| crystal | space group | case | functional | remark | result | experiment |
|---|---|---|---|---|---|---|
| TaTiVSnS8 | P2/m, no. 10 | - | BEEF-vdW | - | ΔH_f -0.89 eV per atom | - |
| BaCuCoF6 | C2, no. 5 | - | HSE06 | - | calculated band-gap energy 2.54 eV | - |
| La3Ti4O12 | Amm2 | neutral La vacancy (site 3 of 3), 38-atom cell | WC | - | mean density of states in a window of roughly ±0.4 eV centred on E_F 0.424 states/eV per atom | - |
| Nb2W3MoC6 | Pmm2, no. 25 | P at the C position (P_C) (site 4 of 6), dopant: P, 8.33% | PBEsol | - | mean density of states in a window of roughly ±0.4 eV centred on E_F 0.412 states/eV per atom | - |
| Mg3Y3AuAgCu | P3, no. 143 | neutral Ag on the Mg site (Ag_Mg), simulation box of 27 atoms | LDA | - | mean density of states in a window of roughly ±0.4 eV centred on E_F 0.804 states/eV per atom | - |
| In2GaTe3 | C2/m, no. 12 | - | LDA | - | mean density of states in a window of roughly ±0.4 eV centred on E_F 0.424 states/eV per atom | - |
| InAl4P4Sb | R3m, no. 160 | neutral Sb vacancy (V_Sb), simulation box of 40 atoms | HSE06 | - | calculated widest band gap in the vicinity of the Fermi level 0.293 eV; calculated HOMO-LUMO gap 0.193 eV; net spin magnetization integrated over the cell 1 μB; maximum atom-resolved spin moment 0.186 μB | - |
| CeNi2Ge2 | I4/mmm, no. 139 | (100) face, 4.1 Å thick | PBEsol | - | mean density of states in a window of roughly ±0.2 eV centred on E_F 2.160 states/eV per atom; spin polarization P close to the Fermi level 51.97 %; maximum atom-resolved spin moment 0.527 μB | - |
| Hf2TiGa2 | P4/mbm | (100) surface, 3.5 Å film | r²SCAN | - | mean density of states in a window of roughly ±0.2 eV centred on E_F 0.911 states/eV per atom; spin polarization P close to the Fermi level 5.31 %; maximum atom-resolved spin moment 1.611 μB | - |
| Rh2O3(II)-type gallium(III) oxide | - | - | HSE06 | - | volume per atom 9.4 Å³/atom | Ga2O3 (C2/m): volume 10.44 Å³/atom (273 K, diffraction) |
| HfPdSi | Pnma, no. 62 | In at the Si position (In_Si), 1-in-8 replacement | PBEsol | - | substitutional energy 2.34 eV | - |
| Cs4Sb2O5 | Cm | - | LAK | - | ΔH_f -1.75 eV per atom | - |
| Zr2V3Al | R-3m, no. 166 | neutral vanadium on the Al site, simulation box of 24 atoms | LAK | - | mean density of states in a window of roughly ±0.4 eV centred on E_F 1.344 states/eV per atom | - |
| K3ScH2F4 | C2/m, no. 12 | - | r²SCAN | - | ΔH_f -2.50 eV per atom | - |
| Ca2Pt4Zn3Sn | P-4m2, no. 115 | neutral Ca vacancy (V_Ca), 30-atom host supercell, chemical potentials taken from the elemental phases | r²SCAN | - | formation energy 3.81 eV | - |
| Ni12P5 | P-1, no. 2 | neutral native P interstitial (P_i), simulation box of 34 atoms | r²SCAN | - | largest host-atom relaxation distance 0.405 angstrom | - |
| rock-salt zirconium nitride | Fm-3m, no. 225 | vanadium at the Zr position, dopant: V, 12.5% | rSCAN | - | mean density of states in a window of roughly ±0.4 eV centred on E_F 0.279 states/eV per atom; spin polarization P close to the Fermi level -9.72 %; net spin magnetization integrated over the cell 1.68 μB; maximum atom-resolved spin moment 1.989 μB | - |
| EuZnSbF | P4/nmm, no. 129 | (100) face, 8.5 Å thick | HSE12 | - | magnetization M 1.75 μ_B/atom | - |
| cadmium silicon phosphide chalcopyrite | - | - | vdW-DF3-opt2 | - | calculated widest band gap in the vicinity of the Fermi level 1.323 eV; calculated HOMO-LUMO gap 1.323 eV | band gap 2.2 eV |
| Sb2SSeTe | C2/m, no. 12 | two-dimensional crystal, 3 ML | LDA | - | electron affinity 4.94 eV | - |
| Au2Ag6Sb | Immm, no. 71 | - | WC | doubtful: it includes the strain energy of another functional's geometry | ΔH_f 0.01 eV per atom | - |
| TiMo2Si3Ge3 | C2, no. 5 | - | PBEsol | - | volume per atom 14.2 Å³/atom | - |
| YScSb2 | R-3m, no. 166 | Ge at the Sb position (Ge_Sb), 1-in-14 replacement | r²SCAN | - | substitutional energy 1.08 eV | - |
| Ca2PtAu | P21/m, no. 11 | - | SevenNet-l3i5 (machine-learned potential) | - | bulk elastic modulus 55 GPa | - |